First-principles data

crystal & symmetry & system & method & remark & result & measured \\
\hline
monoclinic CPb3 & No. 6 & - & PET-OMAD-S (machine-learned potential) & - & minimum optical phonon frequency ω_min at the Γ point (imaginary modes negative) 12.39 cm^-1 & - \\
monoclinic AsGa4P2Sb & No. 6 & - & PET-OMat-S+D3(BJ) (machine-learned potential) & without LO-TO splitting & highest optical phonon frequency at Γ 349 cm^-1 & - \\
trigonal trimagnesium diantimonide (Mg3Sb2) & No. 164 & under uniaxial strain of -1.6% in the [0001] direction & LDA & - & atomic volume 24.7 Å³/atom & unstrained Mg3Sb2 (P-3m1): volume = 26.18 Å³/atom (diffraction) \\
GaAlAsSb & Pmm2 & -3% biaxial strain in the (001) plane & SevenNet-0+D3(BJ) (machine-learned potential) & - & atomic volume 25.0 Å³/atom & - \\